## trigonal B1 In5 N4 P2 in P3m1
TPSS results
remark: doubtful: it includes the strain energy of another functional's geometry
formation energy from the elements: 0.1 eV atom⁻¹

## orthorhombic Se4 Ta1 Ti1 in Cmmm
revPBE results
average DOS within approximately ±0.2 eV of the Fermi level: 0.509 states/eV per atom

## rhombohedral Cd1 S3 Sn1 in R32
LDA results
theoretical energy gap: 0.0 eV

## tetragonal Ga3 P2 Sb1 in I-4m2, (110) in-plane biaxial strain of -4.5%
HSE06@PBE results
theoretical minimum vertical band gap: 0.912 eV
measured: Ga3 P2 Sb1 (alloy, F-43m): band gap = 1.7 eV (film, spectroscopic ellipsometry)

## δ-Al3Ni2 in P-3m1
r²SCAN+rVV10 results
average DOS within approximately ±0.2 eV of the Fermi level: 0.244 states/eV per atom

## monoclinic Ge9 Si2 Sn1 in Cm, under uniaxial strain of +4.5% in the [010] direction
GFN1-xTB (tight binding) results
strain-induced change in total energy: 12.33 meV/atom
uniaxial stress (+ tensile, − compressive): 3.357 GPa

## rhombohedral Al1 In4 P5 in R3m
PBEsol results
harmonic mean of the directional hole effective masses: 0.173 m_e

## monoclinic Bi1 Sb1 Te3 in P2_1/m
PET-OMAD-S+D3(BJ) (machine-learned potential) results
cell volume per atom: 31 Å³ per atom

## rhombohedral La1 Rb1 S2 in R-3m, (0001) in-plane biaxial strain of +1%
PBE results
softest optical mode frequency at q = 0 (negative if unstable): 62.68 cm^-1

## monoclinic Pt2 Se3 Te1 in P2/m
r²SCAN results
remark: doubtful
average DOS within approximately ±0.4 eV of the Fermi level: 0.234 states/eV per atom

## trigonal Hf1 S1 Se1 in P3m1, +4.5% shear, axes [1-100] and [0001]
LDA results
strain-induced change in total energy: 2.078 meV/atom
shear stress τ: 0.699 GPa

## monoclinic Mo3 O12 W1 in Pm, (001) in-plane biaxial strain of -0.75%
rev-vdW-DF2 results
length of lattice vector a: 3.840 Å
unit-cell edge length b: 3.694 Å
unit cell dimension c: 14.35 Å
ρ: 5.416 g/cm3
mean nearest-neighbour (NN) spacing: 1.777 Å
shortest center-to-vertex distance in the W coordination polyhedron: 1.710 Å